formula	symmetry	case	functional	remark	result	lab value
LiBSe2	P3m1	-	DFT-PBE	without LO-TO splitting	highest-frequency Γ mode without LO–TO splitting 757 cm^-1	-
rock-salt TiN	Fm-3m	+1.5% biaxial strain in the (110) plane	MACE-MPA-0 (machine-learned potential)	-	average volume per atom 9.7 Å3/atom	unstrained TiN (Fm-3m): volume = 9.49 Å³/atom (diffraction)
TiNb	Cmmm	-	DFT-PBEsol	-	D(EF) 1.665 states/eV per atom; avg. Fermi velocity vF 3.635 10⁵ m/s	-
GeSiO4	C2	+3% biaxial strain in the (001) plane	DFT-PBE	-	average volume per atom 17.0 Å3/atom	-
TaNb3As2P2	Cm	-	DFT (r2SCAN)	doubtful: it includes the strain energy of another functional's geometry	formation energy -0.92 eV/atom	-
Hf3ZrO8	P-4m2	-	PBEsol+U	-	calculated direct band gap 4.372 eV	-
HfMoN2	P4/mmm	-	RPBE	-	N(E) within ~0.2 eV of EF 0.653 states/eV per atom; avg. Fermi velocity vF 4.825 10⁵ m/s	-
GeSi2C2	R3m	-	GFN1-xTB (tight binding)	doubtful: it relaxed to a cell whose proportions differ from the given one's by over 8%	average volume per atom 14.2 Å3/atom	-
TaTe2	-	sheet, +3% biaxial strain in its plane	DFT (r2SCAN)	-	N(E) within ~0.2 eV of EF 0.894 states/eV per atom; strain energy per atom 22.13 meV per atom; average in-plane stress σ2D (+ tensile, − compressive) 2.833 N/m	-
ilmenite-type MnNiO3	R-3	+1.6% biaxial strain in the (0001) plane	DFT-PBEsol	-	a 4.929 Å; c-axis lattice parameter 13.18 Å; ρ_calc 5.809 g/cm3; mean nearest-neighbor separation 1.897 Å; distance from manganese to the closest atom in its first coordination shell 1.881 Å; longest Mn–neighbour distance in the first coordination sphere 1.949 Å	unstrained MnNiO3 (ilmenite, R-3): a = 4.905 Å (298 K)
hafnium germanate	Cmmm	-	DFT (r2SCAN)	-	calculated band gap 2.26 eV	-
Mg4HfTiS8	P2221	-	PBEsol+U	-	electron effective mass m* 0.92 mₑ	-